DFT results

CsScCuF6 [P312, #149] by PBEsol → net moment 0.11 μB per atom
MoIr2Co [Amm2] by PBEsol+SOC → net moment 0.15 μB per atom
Eu2BiSb2 [Immm, #71], +2% axial strain in the [010] direction by r²SCAN → net moment 2.72 μB per atom
FePt8 [I4/mmm] by PBEsol → net moment 0.55 μB per atom
Fe6In2N [Fm-3m, #225] by r²SCAN → net moment 1.71 μB per atom
PdNi6Co3Sn2 [P-3m1, #164] by PBEsol+SOC → net moment 0.49 μB per atom
TaFe6Ga [P4/mmm, #123], -3% axial strain in the [001] direction by r²SCAN → net moment 1.53 μB per atom
NbW2Co4 [I4mm, #107], using the NbW2Mo4 cell parameters by MS-PBEl → net moment 1.17 μB per atom
PuSi2 [P6/mmm] by HSE06 (remark: not the ground state) → net moment 1.95 μB per atom
MnGe2SSe2 [Imm2] by SOGGA11 → net moment 0.83 μB per atom
TiCu3 [Pm-3m, #221] by LDA → net moment 0.00 μB per atom
RePd2Co [I4/mmm, #139], using the MnPd2Co cell parameters by LDA → net moment 0.00 μB per atom
CuSbF6 [Fm-3m, #225] by r²SCAN → net moment 0.01 μB per atom
Co3Al2Si [P4/mmm, #123], AFM, alternating (100) planes by PBEsol → net moment 0.00 μB per atom
Fe5PbAl4 [P4/mmm] by PBEsol → net moment 0.60 μB per atom
UAsTe [P4/nmm, #129] by MVS → net moment 0.79 μB per atom [observed: UAsTe (I4/mmm): saturation moment per atom 0.43 μB (magnetization)]
Li4FeN2 [Immm, #71] by r²SCAN → net moment 0.36 μB per atom
Co2Ag2Cu [R3m, #160] by r²SCAN → net moment 0.76 μB per atom
FePtNi3 [Cmcm] by SOGGA → net moment 1.02 μB per atom
ErMg2La [Fm-3m, #225] by LDA → net moment 0.60 μB per atom
KNaMnH6 [F-43m, #216] by LDA → net moment 0.33 μB per atom
Mn2Cl2BrI [R3m, #160] by HSE06 → net moment 1.67 μB per atom
Co3C [R-3c, #167] by LDA → net moment 0.59 μB per atom
C15 ZrFe2, (001) in-plane biaxial strain of -1% by r²SCAN → net moment 1.10 μB per atom [observed: unstrained ZrFe2 (cubic Laves, Fd-3m): saturation moment per atom 1.04 μB (polycrystal, 4.2 K, saturation magnetization)]
Co2AlSi [Fm-3m], spins ferromagnetic by r²SCAN → net moment 0.31 μB per atom
K3MnO4 [I-42m, #121] by r²SCAN → net moment 0.25 μB per atom
UCuSn [P63/mmc], +3% biaxial strain in the (0001) plane, other dimensions held by PBEsol → net moment 0.89 μB per atom
CsCrTe2 [R3m, #160], (0001) in-plane biaxial strain of -1% by HSE06 → net moment 0.75 μB per atom
CoPt2 [I4/mmm] by r²SCAN → net moment 0.93 μB per atom
Na2MnSnSe4 [I-4, #82], -1.2% axial strain in the [001] direction by HSE06 → net moment 0.00 μB per atom
MnF3 [C2/c, #15], up-up-down-down antiferromagnetic order by HSE06 → net moment 0.00 μB per atom
CaCoSb2 [P4/nmm], at 8 GPa by PBEsol → net moment 0.13 μB per atom